Simulation summary

- orthorhombic zirconium ruthenium cobalt germanide ZrRuCo₅Ge₆ (Cmm2), (010) plane strained biaxially by +3%: MACE-MPA-0 (machine-learned potential) volume 14.2 Å^3/atom
- cesium silver antimony chloride double perovskite (Fm3̄m), (110) plane strained biaxially by -1%: PET-OMAD-S+D3(BJ) (machine-learned potential) volume 28.2 Å^3/atom; vs experiment: unstrained Cs2AgSbCl6 (Fm-3m): volume 30.32 Å³/atom (213 K, diffraction)
- cubic yttrium platinum bismuthide (F4̄3m), ε_[111] = -1%, uniaxial: optB88-vdW volume 25.6 Å^3/atom
- Al3P2As (Imm2): r2SCAN+D3(BJ)-ATM volume 21.1 Å^3/atom
- perovskite-type rubidium niobate (Amm2): DFT (PBE) volume 14.6 Å^3/atom; vs experiment: volume 13.63 Å³/atom (300 K, diffraction)
- rock-salt lanthanum monosulfide (Fm3̄m): r2SCAN meta-GGA volume 25.5 Å^3/atom; vs experiment: volume 24.24 Å³/atom (diffraction)
- cubic aluminum gallium phosphide AlGa₃P₄ (P4̄3m), (001) plane strained biaxially by -2.4%: GFN1-xTB (tight binding) volume 21.6 Å^3/atom
- Cu3SbP2Cl2 (Fmm2): PET-OMAD-S (machine-learned potential) volume 19.3 Å^3/atom
- trigonal W₂S₃Se (P3m1): PBE+D3(BJ) volume 18.0 Å^3/atom
- tetragonal Zn₆STe₅ (P4̄m2): r2SCAN meta-GGA volume 26.9 Å^3/atom
- monoclinic In₄P₃Cl₃ (Cm): DFT (PBE) volume 27.0 Å^3/atom
- cubic intermetallic ThPdSn (F4̄3m): SCAN volume 25.6 Å^3/atom
- tetragonal intermetallic WMo₄ (I4/mmm): MACE-MPA-0 (machine-learned potential) volume 16.1 Å^3/atom
- orthorhombic indium gallium phosphide InGa₂P₃ (Cmc2₁), ε_[100] = -1%, uniaxial: DFT (PBE) volume 22.4 Å^3/atom
- tetragonal zirconium titanate (I4̄m2), (001) plane strained biaxially by -1.6%: DFT (PBE) volume 13.0 Å^3/atom
- Ge2SiN4 (I-42d), -2.25% biaxial strain in the (100) plane: DFT (PBEsol) volume 10.5 Å^3/atom
- thortveitite-type manganese pyrovanadate, (100) plane strained biaxially by +2%: r2SCAN meta-GGA volume 12.7 Å^3/atom; vs experiment: unstrained Mn2V2O7 (C2/m): volume 12.85 Å³/atom (diffraction)
- Tl2SnCl6 (Fm-3m), -1.2% biaxial strain in the (001) plane: DFT-LDA volume 23.9 Å^3/atom; vs experiment: unstrained Tl2SnCl6 (Fm-3m): volume 27.53 Å³/atom (diffraction)
- hexagonal magnesium zinc oxide Mg₂ZnO₃ (P6̄m2), ε_[11̄00] = -1.2%, uniaxial: MACE-MPA-0 (machine-learned potential) volume 11.4 Å^3/atom
- Ca6SnSiN2 (Fm-3m): r2SCAN meta-GGA volume 22.6 Å^3/atom
- monoclinic indium gallium aluminum phosphide In₄GaAlP₆ (Pm), ε_[100] = +1.5%, uniaxial: PET-MAD-S 1.6 (machine-learned potential) volume 24.0 Å^3/atom
- monoclinic magnesium cadmium zinc oxide Mg₃CdZn₂O₆ (Cm), (001) plane strained biaxially by +2%: SevenNet-0 (machine-learned potential) volume 13.2 Å^3/atom
- tetragonal lead dihydride (P4₂/mnm), under 16 GPa: DFT (PBEsol) volume 11.7 Å^3/atom
- orthorhombic molybdenum carbide Mo₃C (Pnma): PET-OMat-S (machine-learned potential) volume 12.9 Å^3/atom